Calculated properties

tetragonal bismuth oxyiodide
functional: HSE06+D3
calculated smallest direct band-gap energy Eg,dir: 2.60 eV
lab value: smallest direct gap 1.94 eV (298 K, optical absorption)

Cu2CsI3 (space group Cmcm)
functional: r²SCANh
calculated smallest direct band-gap energy Eg,dir: 3.11 eV

Ta2Ba3Se9 (space group P2_1/c)
functional: r²SCANh
calculated smallest direct band-gap energy Eg,dir: 2.07 eV
lab value: band gap 1.6 eV (monoclinic Ba3TM2Se9 type, powder, 298 K, UV-vis diffuse reflectance)

hexagonal chromium disilicide
functional: BLYP
calculated smallest direct band-gap energy Eg,dir: 0.48 eV
lab value: smallest direct gap 0.67 eV (optical absorption)

K2CuGa3Se6 (space group C2/c)
functional: r²SCANh
calculated smallest direct band-gap energy Eg,dir: 2.28 eV

orthorhombic perovskite samarium orthoferrite, on the r2SCAN+U structure
functional: CAM-B3LYP
remark: 4f levels left out
calculated smallest direct band-gap energy Eg,dir: 6.71 eV
lab value: optical gap 2.06 eV

rock-salt cesium fluoride (space group Fm-3m), on the r2SCAN structure
functional: HSE06
calculated smallest direct band-gap energy Eg,dir: 7.53 eV

cubic silver phosphate
functional: HSE06+D3
calculated smallest direct band-gap energy Eg,dir: 1.93 eV